{"formula": "ε-InSe", "sg": "P-6m2", "xc": "MGGAC", "computed band gap [eV]": 1.6, "experimental value": "band gap = 1.31 eV (4 K, near-band-edge photoluminescence peak)"}
{"formula": "magnesium metastannate", "sg": "No. 167", "xc": "mTASK", "computed band gap [eV]": 4.1, "experimental value": "MgSnO3 (phase not stated): optical gap = 3.38 eV (film, direct allowed, spray-deposited from 1:1 Mg:Sn solution, annealed at 500 C, Tauc plot)"}
{"formula": "AlIn2Ga2As5", "sg": "No. 8", "xc": "HSE", "computed band gap [eV]": 1.0}
{"formula": "BaSr2CaSe4", "sg": "No. 10", "case": "uniaxial [100] strain of -3%", "xc": "rev-vdW-DF2", "computed band gap [eV]": 2.1}
{"formula": "Rh2CoAl4", "sg": "R-3m", "xc": "r²SCAN+rVV10", "computed band gap [eV]": 0.0}
{"formula": "Ga2AlP2Bi", "sg": "Imm2", "xc": "r²SCAN", "computed band gap [eV]": 0.4}
{"formula": "rutile GeO2", "sg": "P42/mnm", "case": "-2% uniaxial strain along [001]", "xc": "QSGW", "computed band gap [eV]": 5.6, "experimental value": "unstrained GeO2 (rutile, P42/mnm): band gap = 4.68 eV"}
{"formula": "TiNiAgAl", "sg": "No. 216", "case": "8 GPa", "xc": "HSE", "computed band gap [eV]": 0.0}
{"formula": "Bi2S3", "sg": "R-3c", "xc": "rev-vdW-DF2", "computed band gap [eV]": 1.0, "experimental value": "Bi2S3 (Pnma): band gap = 1.3 eV (direct)"}
{"formula": "Zn2Hg4TeSe5", "sg": "No. 8", "xc": "HSE", "computed band gap [eV]": 0.6}
{"formula": "chalcopyrite zinc tin nitride", "case": "under biaxial strain of +1% in the (001) plane, other dimensions fixed", "xc": "r²SCAN", "computed band gap [eV]": 0.3}
{"formula": "K2Li4BiSb", "sg": "No. 25", "case": "uniaxial [001] strain of -0.75%", "xc": "M06-SX", "computed band gap [eV]": 1.0}
{"formula": "ScPd4InGa2", "sg": "No. 123", "xc": "GGA-PBEsol", "computed band gap [eV]": 0.0}
{"formula": "MgPt4ZnSb", "sg": "P4/mmm", "xc": "r²SCAN", "computed band gap [eV]": 0.0}
{"formula": "lanthanum tantalate", "sg": "No. 12", "xc": "revPBE0", "computed band gap [eV]": 6.0}
{"formula": "LuScAu2O6", "sg": "No. 10", "case": "(100) in-plane biaxial strain of +3%", "xc": "HSE", "computed band gap [eV]": 1.5}
{"formula": "Sr3Ti2SnO9", "sg": "P-3m1", "case": "-3.6% uniaxial strain along [11-20]", "xc": "evGW@r²SCAN", "computed band gap [eV]": 5.3}
{"formula": "BaSbAsO6", "sg": "P312", "xc": "HSE", "computed band gap [eV]": 5.1}
{"formula": "LiZrRuBi", "sg": "No. 216", "xc": "DD-r²SCANH", "computed band gap [eV]": 1.0}
{"formula": "Sc2Al2BiSb", "sg": "No. 107", "xc": "rVV10", "computed band gap [eV]": 0.0}
{"formula": "Cu2InAlS4", "sg": "I-42m", "case": "-1.5% uniaxial strain along [001]", "xc": "HSE", "computed band gap [eV]": 1.8}
{"formula": "YLu3O8", "sg": "No. 8", "xc": "AM05", "computed band gap [eV]": 3.7}
{"formula": "ordered TiS0.25Te1.75", "sg": "No. 156", "case": "in the unit cell of Mo4STe7", "xc": "LDA", "computed band gap [eV]": 0.0}
{"formula": "Cs2TlCl3", "sg": "Immm", "case": "+0.75% biaxial strain in the (001) plane", "xc": "SCAN0", "computed band gap [eV]": 5.9}